DFT results

| formula | space group | case | functional | volume [Å³ per atom] | observed |
|---|---|---|---|---|---|
| In1 N7 Sc6 | R-3m, #166 | -3% biaxial strain parallel to (0001) | MACE-MPA-0 (machine-learned potential) | 11.2 | - |
| cubic ZrO2 | Fm-3m | - | MS2 | 11.0 | volume = 10.99 Å³/atom (diffraction) |
| TlBGaAl2As5 | R3m | - | r2SCAN | 22.4 | - |
| Bi1 Li1 O2 | P4mm, #99 | - | LDA | 13.1 | Bi1 Li1 O2 (Ibam): volume = 14.51 Å³/atom (diffraction) |
| wolframite-type nickel(II) tungstate | - | FM spin arrangement | r2SCAN | 10.6 | NiWO4 (P2/c): volume = 10.65 Å³/atom (diffraction) |
| 39R-silicon carbide | - | +1.5% biaxial strain parallel to (11-20) | PBEsol | 10.6 | unstrained SiC (P3m1): volume = 10.33 Å³/atom (diffraction) |
| TlGaTe2 (thallium gallium telluride) | I4/mcm, #140 | -1.5% [001] uniaxial strain | MACE-MPA-0 (machine-learned potential) | 32.4 | unstrained TlGaTe2 (I4/mcm): volume = 30.48 Å³/atom (diffraction) |
| C4 Nb1 Ti3 | Pmmm, #47 | -2.4% biaxial strain parallel to (001) | PET-OMAD-S (machine-learned potential) | 9.8 | - |
| AgInBi2 | Immm | +2% biaxial strain in the (001) plane | PET-OMAD-S (machine-learned potential) | 27.1 | - |
| Bi1 Br1 Hg2 | R3m, #160 | - | LDA | 35.2 | - |
| rutile stannic oxide | P42/mnm, #136 | - | PBE | 12.6 | volume = 11.92 Å³/atom (diffraction) |
| Ba1 Hf1 Mg1 O6 Ti1 | F-43m, #216 | - | MACE-MPA-0+D3(BJ) (machine-learned potential) | 12.9 | - |
| NaAgO | I4/mmm | started as I-4m2 | r2SCAN | 17.0 | volume = 17.43 Å³/atom (diffraction) |
| Te (tellurium) | Pm-3m, #221 | - | r2SCAN | 32.5 | Te (P3121): volume = 33.94 Å³/atom (diffraction) |
| Ge2 Hf3 | P4/mbm, #127 | - | PBEsol | 18.3 | - |
| Cd1 Hg2 Te3 | C2, #5 | +2.4% biaxial strain parallel to (001) | LDA | 29.9 | - |